First-principles data

According to r²SCAN+SOC, Zn3Cd2S4Se [R3m, #160] has an atomic volume of 22 Å^3/atom.
At the rev-vdW-DF2 level, YRbSeTe [R3m, #160] shows an atomic volume of 33 Å^3/atom.
At the PBEsol level, Ca2AuCuP2 [P-6m2] (+1% biaxial strain in the (10-10) plane) shows an atomic volume of 19 Å^3/atom.
At the PBEsol level, Rh2Ti [P2/m, #10] shows an atomic volume of 14 Å^3/atom.
At the HSE06+D3(BJ) level, VSCl [C2/m, #12] shows an atomic volume of 18 Å^3/atom.
At the r²SCAN+rVV10+SOC level, ScNaO2 [P63/mmc, #194] shows an atomic volume of 12 Å^3/atom. When ScNaO2 (R-3m) is measured, the volume is 11.77 Å³/atom (diffraction).
At the vdW-DF3-opt1 level, zincblende ZnSe shows an atomic volume of 22 Å^3/atom. Measurements on it find a volume of 22.55 Å³/atom (diffraction).
At the HSE06 level, AuPtRhTi [Pmmm, #47] shows an atomic volume of 15 Å^3/atom.
According to GFN1-xTB (tight binding), GeSi7 [I-42m] has an atomic volume of 22 Å^3/atom.
At the PET-MAD-S 1.6 (machine-learned potential) level, LaAuSb [P3m1] shows an atomic volume of 27 Å^3/atom. When LaAuSb (P63/mmc) is measured, the volume is 26.13 Å³/atom (295 K, diffraction).
At the SevenNet-0 (machine-learned potential) level, stannite InMn2CuSe4 (-0.75% isotropic strain within the (001) plane) shows an atomic volume of 26 Å^3/atom.
According to LDA, Sc2GeSe [R-3m, #166] has an atomic volume of 19 Å^3/atom.
According to PET-MAD-S 1.6+D3(BJ) (machine-learned potential), Al2MgSe4 [P-42m, #111] has an atomic volume of 25 Å^3/atom.
At the SOGGA level, Hg5SSeTe3 [R3m, #160] (ε_[0001] = +1%, uniaxial) shows an atomic volume of 31 Å^3/atom.
According to PBEsol, HfTiMoCu [F-43m] has an atomic volume of 16 Å^3/atom.
According to HSE06, Ti6Mn3TlCd2 [Cmmm] has an atomic volume of 16 Å^3/atom.
According to r²SCAN+D3(BJ), 2H-SnS2 [P-3m1, #164] has an atomic volume of 23 Å^3/atom.
At the PET-OMAD-S (machine-learned potential) level, Sr4La [R-3m, #166] shows an atomic volume of 46 Å^3/atom.
At the optPBE-vdW level, Co2P2SeS [P21, #4] shows an atomic volume of 14 Å^3/atom.
At the rVV10 level, PtSn2S4Se2 [C2/m, #12] (+1% isotropic strain within the (100) plane) shows an atomic volume of 23 Å^3/atom.
At the HSE06+D3(BJ) level, Ga6Se5S [P3m1, #156] (at 1.5 GPa) shows an atomic volume of 22 Å^3/atom.
According to HSE06, HfBaSe3 [P-1, #2] has an atomic volume of 29 Å^3/atom.
At the HSE06 level, B2NP [R3m, #160] (+1.5% isotropic strain within the (10-10) plane) shows an atomic volume of 9 Å^3/atom.
At the MACE-MPA-0 (machine-learned potential) level, Tl2MgCaCl6 [R-3, #148] shows an atomic volume of 28 Å^3/atom.